Simulation summary

At the HSE06 level, X1-lanthanum monosilicate shows an ε_inf of 3.43, a wavenumber of the lowest optical phonon at the Γ point of 87 1/cm and a highest phonon frequency at Γ with the non-analytical term correction of 1043 1/cm.

According to HSE06, magnesium zirconium trioxide (space group R3c) has an ε_inf of 3.81, a wavenumber of the lowest optical phonon at the Γ point of 198 1/cm and a highest phonon frequency at Γ with the non-analytical term correction of 764 1/cm.

According to r2SCAN, BaVO₂(AsO₄) (space group P2₁/c) has an ε_inf of 3.57, a wavenumber of the lowest optical phonon at the Γ point of 48 1/cm and a highest phonon frequency at Γ with the non-analytical term correction of 993 1/cm.

According to HSE06, on the structure from r²SCAN, BaMn₂P₂ (space group I4/mmm) has an ε_inf of 9.81.

According to HSE06, MgNiO₂ (space group P4/m) has an ε_inf of 3.98, a wavenumber of the lowest optical phonon at the Γ point of 191 1/cm and a highest phonon frequency at Γ with the non-analytical term correction of 658 1/cm.

According to HSE06, CaGaTaO₅ (space group C2/c) has an ε_inf of 3.64, a wavenumber of the lowest optical phonon at the Γ point of 60 1/cm and a highest phonon frequency at Γ with the non-analytical term correction of 921 1/cm.

At the r2SCAN level, Pb₂BeSi₂O₇ (space group P4₂/mnm) shows an ε_inf of 3.88, a wavenumber of the lowest optical phonon at the Γ point of -20 1/cm and a highest phonon frequency at Γ with the non-analytical term correction of 1065 1/cm.

According to r2SCAN, yttrium monoaluminate (space group P6₃cm) has an ε_inf of 3.54, a wavenumber of the lowest optical phonon at the Γ point of 100 1/cm and a highest phonon frequency at Γ with the non-analytical term correction of 863 1/cm. Experiment gives YAlO3 (orthorhombic distorted perovskite (Pbnm), Pnma) an electronic permittivity of 3.7 (single crystal, along c, 300 K, spectroscopic ellipsometry).

According to HSE06, orthorhombic Gd₂TiO₅ has an ε_inf of 3.97, a wavenumber of the lowest optical phonon at the Γ point of 73 1/cm and a highest phonon frequency at Γ with the non-analytical term correction of 896 1/cm.

According to HSE06, on the structure from r²SCAN, gadolinium orthotantalate (space group P2₁/c) has an ε_inf of 4.39.

At the r2SCAN level, Sc2TiO5 (space group P1) shows an ε_inf of 4.34, a wavenumber of the lowest optical phonon at the Γ point of 121 1/cm and a highest phonon frequency at Γ with the non-analytical term correction of 864 1/cm.

At the r2SCAN level, Ba₅Sr₂O₅(O₂)₂ (space group I4/mmm) shows an ε_inf of 3.71, a wavenumber of the lowest optical phonon at the Γ point of 33 1/cm and a highest phonon frequency at Γ with the non-analytical term correction of 893 1/cm.

At the r2SCAN level, scandium orthoaluminate perovskite shows an ε_inf of 4.11, a wavenumber of the lowest optical phonon at the Γ point of 151 1/cm and a highest phonon frequency at Γ with the non-analytical term correction of 811 1/cm.

At the HSE06 level, Sc₂HfO₅ (space group Cmcm) shows an ε_inf of 3.62, a wavenumber of the lowest optical phonon at the Γ point of 92 1/cm and a highest phonon frequency at Γ with the non-analytical term correction of 837 1/cm.

According to r2SCAN, Sr2HfZrO6 (space group P21/c) has an ε_inf of 4.16, a wavenumber of the lowest optical phonon at the Γ point of 91 1/cm and a highest phonon frequency at Γ with the non-analytical term correction of 801 1/cm.

According to r2SCAN, ordered Cs₂Ba₀.₅Ca₀.₅H₄ (space group Cmmm) has an ε_inf of 2.98, a wavenumber of the lowest optical phonon at the Γ point of 40 1/cm and a highest phonon frequency at Γ with the non-analytical term correction of 1256 1/cm.

At the r2SCAN level, barium aluminum niobate (space group Fm3̄m) shows an ε_inf of 4.53, a wavenumber of the lowest optical phonon at the Γ point of 139 1/cm and a highest phonon frequency at Γ with the non-analytical term correction of 761 1/cm.

At the HSE06 level, Sc2O3 (space group R-3c) shows an ε_inf of 4.04, a wavenumber of the lowest optical phonon at the Γ point of 211 1/cm and a highest phonon frequency at Γ with the non-analytical term correction of 740 1/cm. In the lab, Sc2O3 (Ia-3) shows an electronic permittivity of 3.96 (square of refractive index).

At the r2SCAN level, Tl₄WO₅ (space group I4) shows an ε_inf of 6.98, a wavenumber of the lowest optical phonon at the Γ point of 39 1/cm and a highest phonon frequency at Γ with the non-analytical term correction of 770 1/cm.

At the r2SCAN level, AgTaO3 (space group R-3c) shows an ε_inf of 5.91, a wavenumber of the lowest optical phonon at the Γ point of 52 1/cm and a highest phonon frequency at Γ with the non-analytical term correction of 927 1/cm.

According to HSE06, Ca₂YGa₃HfSi₂O₁₄ (space group C2) has an ε_inf of 3.16, a wavenumber of the lowest optical phonon at the Γ point of 68 1/cm and a highest phonon frequency at Γ with the non-analytical term correction of 1042 1/cm.